Calculated properties

## tetragonal WSO6 (space group P4/mmm)
GGA-PBEsol results
E_f: -1.01 eV/atom

## monoclinic TaW3Se3Te5 (space group Pm)
DFT-LDA results
remark: doubtful: it includes the strain energy of another functional's geometry
E_f: -0.32 eV/atom

## TaNbCo4 (space group F-43m)
MACE-MPA-0 (machine-learned potential) results
E_f: -0.19 eV/atom

## monoclinic Mo3WS6Se2 (space group Cm)
GGA-PBE results
remark: doubtful: it includes the strain energy of another functional's geometry
E_f: -0.81 eV/atom

## tetragonal CdSnS2 (space group P4mm)
rev-vdW-DF2 results
E_f: -0.37 eV/atom

## orthorhombic Al8Cu2Ni5Ru (space group Cmmm)
GGA-PBE results
E_f: -0.58 eV/atom

## rhombohedral Si5Ge3Sn2 (space group R3m)
GGA-PBEsol results
E_f: 0.11 eV/atom

## orthorhombic Ti2ZrHfSe8 (space group C222)
GGA-PBEsol results
E_f: -1.04 eV/atom

## hexagonal CuTe (space group P63/mmc)
DFT-LDA results
remark: doubtful: it includes the strain energy of another functional's geometry
E_f: 0.03 eV/atom
measured: CuTe (Pmmn): formation enthalpy -23.19 kJ/mol (powder, 298 K, high-speed emf)

## monoclinic Ge2Sn5C (space group Pm)
GGA-PBE results
E_f: 0.39 eV/atom

## cubic GeTe (space group F-43m)
PET-OMat-S (machine-learned potential) results
remark: doubtful: it includes the strain energy of another functional's geometry
E_f: 0.16 eV/atom
measured: GeTe (R3m): formation enthalpy -0.173 eV/atom (298 K)

## tetragonal ScRuLa2O6 (space group I4/m)
MACE-MPA-0 (machine-learned potential) results
E_f: -2.94 eV/atom

## tetragonal InCuPb2 (space group P4/mmm)
TPSS results
remark: doubtful: it includes the strain energy of another functional's geometry
E_f: 0.26 eV/atom

## trigonal AlIn2P2Sb (space group P3m1)
GGA-PBEsol results
E_f: -0.18 eV/atom

## cubic SnZn2Hg (space group F-43m)
PET-OMat-S (machine-learned potential) results
E_f: 0.19 eV/atom

## cubic Zn2RuLi (space group Fm-3m)
GGA-PBE results
E_f: -0.10 eV/atom